DFT results

orthorhombic NiGe (#62), -0.8% uniaxial deformation along [100] by DFT-PBEsol → lattice constant a 5.271 Å, lattice constant b 3.455 Å, lattice constant c 5.738 Å, density 8.348 g/cm³, mean distance to the nearest neighbour 2.319 Å, shortest distance from Ni to its first shell of neighbours 2.319 Å; vs observed: NiGe (Pnma): a = 5.4, b = 3.45, c = 5.85 Å (powder, X-ray diffraction, on the paper's own axes)
Pd2SrAs2 (#139) by DFT (LDA) → lattice constant a 4.323 Å, lattice constant c 10.14 Å, density 7.891 g/cm³, mean distance to the nearest neighbour 2.669 Å, shortest distance from Pd to its first shell of neighbours 2.509 Å, longest distance from Pd to its first shell of neighbours 2.509 Å; vs observed: a = 4.376, c = 10.167 Å (ThCr2Si2-type, collapsed tetragonal, powder XRD)
AlCuRu (#216), ε_biax = -3% in the (111) plane by DFT-PBE → lattice constant a 5.660 Å, density 7.048 g/cm³, mean distance to the nearest neighbour 2.440 Å, shortest distance from Ru to its first shell of neighbours 2.443 Å, longest distance from Ru to its first shell of neighbours 2.482 Å, strain normal to the (111) plane 4.894 %
NiSi (#59), under 8 GPa pressure by DFT-PBE → lattice constant a 2.969 Å, lattice constant b 3.245 Å, lattice constant c 4.671 Å, density 6.402 g/cm³, mean distance to the nearest neighbour 2.335 Å; vs observed: NiSi (B31 (MnP type), Pnma) at ambient pressure: density = 5.86 g/cm³; NiSi (Pmmn): a = 3.027 Å (powder XRD, on the paper's own axes)
AgFeSi2 (#31), under 6 GPa pressure by DFT-PBEsol → lattice constant a 3.105 Å, lattice constant b 5.558 Å, lattice constant c 6.150 Å, density 6.881 g/cm³, mean distance to the nearest neighbour 2.325 Å, mean distance from the Fe site to its 9 nearest neighbours 2.542 Å
AgNa5F6 (#10), +2.4% uniaxial deformation along [100] by DFT-PBE → lattice constant a 5.977 Å, lattice constant b 3.324 Å, lattice constant c 8.236 Å, density 3.418 g/cm³, mean distance to the nearest neighbour 2.354 Å, shortest distance from Ag to its first shell of neighbours 2.465 Å
VGe2Sb (#160) by DFT-r2SCAN → lattice constant a 3.693 Å, lattice constant c 20.28 Å, density 6.613 g/cm³, mean distance to the nearest neighbour 2.587 Å
β-BiI, ε_biax = +3% in the (001) plane by PBE+D3(BJ) → lattice constant a 15.00 Å, lattice constant b 4.502 Å, lattice constant c 10.46 Å, density 6.807 g/cm³, mean distance to the nearest neighbour 3.108 Å, shortest distance from Bi to its first shell of neighbours 3.068 Å; vs observed: BiI (beta, monoclinic base-centred, C2/m): a = 14.353, b = 4.423, c = 10.476 Å (single crystal, 296 K, single-crystal X-ray diffraction, on the paper's own axes)
β-Mo2N by DFT-PBEsol → lattice constant a 4.216 Å, lattice constant c 7.957 Å, density 9.671 g/cm³, mean distance to the nearest neighbour 2.075 Å, shortest distance from Mo to its first shell of neighbours 2.075 Å, longest distance from Mo to its first shell of neighbours 2.110 Å; vs observed: a = 4.2, c = 8 Å (diffraction), density = 9.3 g/cm³ (β, tetragonal)
NbAlSr3O7 (#107), ε_biax = +0.5% in the (001) plane by DFT-PBEsol → lattice constant a 3.914 Å, lattice constant c 20.47 Å, density 5.239 g/cm³, mean distance to the nearest neighbour 2.073 Å, shortest distance from Nb to its first shell of neighbours 1.897 Å, longest distance from Nb to its first shell of neighbours 2.027 Å
rock-salt TiN (Fm-3m) by DFT-PBEsol → lattice constant a 4.206 Å, density 5.522 g/cm³, mean distance to the nearest neighbour 2.103 Å, shortest distance from Ti to its first shell of neighbours 2.103 Å, longest distance from Ti to its first shell of neighbours 2.103 Å; vs observed: a = 4.23 Å, density = 5.4 g/cm³ (cubic (fcc))
SnGe4SeTe4 (Cm), -1% biaxial strain in the (100) plane by r2SCAN+rVV10 → lattice constant a 7.290 Å, lattice constant b 4.136 Å, lattice constant c 18.07 Å, density 6.133 g/cm³, mean distance to the nearest neighbour 2.803 Å, shortest distance from Ge to its first shell of neighbours 2.803 Å